When Pr2AlNiO6 (No. 148) is calculated with PET-OMat-S (machine-learned potential), the V/N is 11.4 Å^3/atom. When SrF2 (Fm-3m) is measured, the volume is 16.26 Å³/atom (diffraction). We ran DFT (r2SCAN) on Ni2In-type SrF2 (P63/mmc) and found that its V/N is 14.0 Å^3/atom. When AcSBr (P4/nmm) is calculated with DFT (PBEsol), the V/N is 30.7 Å^3/atom. We ran rVV10 on Sn3S2Se4 (No. 8) (+0.5% biaxial strain in the (001) plane) and found that its V/N is 26.0 Å^3/atom. Measurements on SrAuSb (P63/mmc) find a volume of 27.40 Å³/atom (diffraction). We ran MACE-MPA-0 (machine-learned potential) on SrAuSb (No. 187) and found that its V/N is 28.8 Å^3/atom. We ran HSEsol on Al2Ga2TiO8 (No. 12) and found that its V/N is 10.5 Å^3/atom. We ran rVV10 on Po3Se2S4 (P1) and found that its V/N is 28.0 Å^3/atom. When BaLaAu2As2 (No. 164) is calculated with DFT (r2SCAN), the V/N is 25.8 Å^3/atom. We ran DFT (PBEsol) on In2Ga3BP6 (Pmm2) and found that its V/N is 20.1 Å^3/atom. We ran DFT (PBEsol) on Mg3ZnCd (No. 8) (remark: doubtful: it relaxed to a cell whose proportions differ from the given one's by over 8%) and found that its V/N is 20.6 Å^3/atom. In the lab, CaCd2As2 (P-3m1) shows a volume of 23.99 Å³/atom (diffraction). We ran DFT (PBEsol) on CaCd2As2 (No. 164) and found that its V/N is 23.5 Å^3/atom. In experiments on ZnS (4-layer polytype, P63mc) at ambient pressure, the volume is 19.81 Å³/atom (diffraction). When 4H-zinc monosulfide (No. 186) (at 5 GPa) is calculated with Stillinger-Weber (force field), the V/N is 18.9 Å^3/atom. When sodium sulfhydrate (No. 63) is calculated with PET-OMat-S (machine-learned potential), the V/N is 17.4 Å^3/atom. We ran DFT (PBEsol) on Co7Ag (No. 225) and found that its V/N is 11.2 Å^3/atom. We ran r2SCAN+D3(BJ) on ZnLa2N2 (No. 139) and found that its V/N is 17.8 Å^3/atom. We ran hybrid DFT (HSE06) on SnGe5C2 (No. 35) and found that its V/N is 18.0 Å^3/atom.